formula; case; theory; computed band gap Eg [eV]; experimental value
vacancy-ordered double perovskite Cs2PtI6 (111); film thickness 6.5 Å; DFT-PBE; 1.04; bulk Cs2PtI6 (Fm-3m): band gap = 1.3 eV (powder, experimental gap)
MgAg3; thin film exposing the (100) face, ~8 Å thick; DFT-PBEsol; 0.00; -